First-principles data

With PBE, we obtain for w-AlN (uniaxial [1$\bar{1}$00] strain of +2.4%) a volume of 10.8 Å³ per atom. As measured, unstrained AlN (P63mc) has a volume of 10.43 Å³/atom (diffraction).
With r2SCAN, we obtain for tetragonal TiMoGe$_{2}$ [P4mm, tetragonal] a volume of 15.5 Å³ per atom.
With WC, we obtain for tetragonal LaAlGe [P4/nmm, tetragonal] a volume of 22.5 Å³ per atom. In experiments on LaAlGe (I41md), the volume is 23.23 Å³/atom (diffraction).
With PET-MAD-S 1.6 (machine-learned potential), we obtain for rhombohedral BAlP$_{2}$ [R3m, rhombohedral] a volume of 15.9 Å³ per atom.
With PBE, we obtain for NaCl-type RbBr a volume of 43.2 Å³ per atom. As measured, it has a volume of 40.65 Å³/atom (diffraction).
With PW91, we obtain for tetragonal CaC$_{2}$ (uniaxial [110] strain of -1.5%) a volume of 15.9 Å³ per atom. Measurements on unstrained CaC2 (P-1) find a volume of 16.32 Å³/atom (diffraction).
With GFN1-xTB (tight binding), we obtain for tetragonal ordered Sn$_{0.5}$Ge$_{0.25}$Si$_{0.25}$ [P$\bar{4}$m2, tetragonal] a volume of 27.9 Å³ per atom.
Calculations on Ga3BP4 [P-43m] with PET-OMAD-S (machine-learned potential) yield a volume of 17.6 Å³ per atom.